DFT results

According to SevenNet-l3i5 (machine-learned potential), In₂NBi in P4/nmm (remark: without LO-TO splitting) has a highest optical phonon frequency at Γ of 329 1/cm.

At the DFT (PBEsol) level, Cr₃NbHf₂N₆ in P3m1 shows an enthalpy of formation of -1.11 eV atom⁻¹.

According to HSE06+BSE, Ba2ScBiO6 in Fm-3m has an EB of the lowest-lying direct exciton of 0.565 eV and a 589 nm refractive index with excitonic contributions included of 2.232.

At the MGGAC level, MnCo₃ in P4/mmm shows a D(E) averaged from about 0.2 eV below to about 0.2 eV above EF of 0.831 states/eV per atom, a near-EF spin polarization of -24.75 % and a max. atomic spin moment ms of 3.245 μ_B. Measurements on Co0.75Mn0.25 (alloy, Fm-3m) find an ordered moment of 0.6 μB (for Co, average moment).